{"formula": "Hf2TiSnS8", "case": "sheet", "xc": "DFT-LDA", "calculated smallest direct gap [eV]": 0.561}
{"formula": "fcc Au", "case": "uniaxial strain ∥ [001]: +1.6%, transverse dimensions constant", "xc": "PET-OMat-S (machine-learned potential)", "energy relative to the unstrained cell [meV/atom]": 1.891, "uniaxial stress, positive in tension [GPa]": 2.078}
{"formula": "ZrTa2C3", "sg": "P-3m1", "case": "+2.4% biaxial strain in the (0001) plane", "xc": "DFT (r2SCAN)", "density of states within about 0.4 eV of the Fermi level [states/eV per atom]": 0.266, "energy relative to the unstrained cell [meV/atom]": 23.55, "mean in-plane stress, positive in tension [GPa]": 13.28}
{"formula": "GeTiO4", "sg": "No. 216", "case": "(001) biaxial strain, ε = -4.5%", "xc": "rigid-ion Morse (force field)", "energy relative to the unstrained cell [meV/atom]": 22.60, "mean in-plane stress, positive in tension [GPa]": -3.741}
{"formula": "SrFe2Ge2O8", "sg": "No. 147", "xc": "PBE+U", "formation energy [eV per atom]": -2.18}
{"formula": "Ba2AlTaO6", "sg": "No. 123", "xc": "DFT (PBEsol)", "formation energy [eV per atom]": -3.11}
{"formula": "RuCoAl2", "sg": "No. 139", "xc": "DFT (PBE)", "density of states within about 0.2 eV of the Fermi level [states/eV per atom]": 0.541}
{"formula": "Fe6CuZn5B3", "sg": "No. 63", "xc": "DFT (PBE)", "volume [Å³ per atom]": 11.1}
{"formula": "CuGaAsCl", "sg": "No. 24", "case": "(100) biaxial strain, ε = -1.6%", "xc": "DFT (PBE)", "volume [Å³ per atom]": 22.8}
{"formula": "Co3PdTe4", "sg": "No. 10", "case": "(100) biaxial strain, ε = -1.2%", "xc": "MACE-MPA-0 (machine-learned potential)", "volume [Å³ per atom]": 18.7}
{"formula": "MoRu3", "sg": "No. 221", "xc": "r2SCAN+rVV10", "density of states within about 0.2 eV of the Fermi level [states/eV per atom]": 0.868, "mean Fermi velocity [10⁵ m/s]": 5.211, "shear modulus (Hill average) [GPa]": 175.4, "Young's modulus (Hill average) [GPa]": 446.4, "elastic constant C11 [GPa]": 475.5, "elastic constant C12 [GPa]": 252.3}
{"formula": "zinc blende MgO", "xc": "DFT (PBE)", "volume [Å³ per atom]": 12.6, "measured": "MgO (Fm-3m): volume = 9.34 Å³/atom (diffraction)"}
{"formula": "zinc blende SiGe", "sg": "No. 216", "xc": "optB88-vdW", "volume [Å³ per atom]": 22.1}
{"formula": "LiHS", "sg": "Ama2", "case": "+4.5% shear strain between [001] and [010]", "xc": "DFT (PBEsol)", "remark": "without LO-TO splitting", "highest zone-center phonon frequency [cm⁻¹]": 2542}
{"formula": "SrSn2Si2", "sg": "No. 164", "xc": "DFT (r2SCAN)", "density of states within about 0.2 eV of the Fermi level [states/eV per atom]": 0.236}
{"formula": "PdNiCo2Sn4", "sg": "P-3m1", "xc": "SevenNet-l3i5 (machine-learned potential)", "remark": "without LO-TO splitting", "highest zone-center phonon frequency [cm⁻¹]": 229}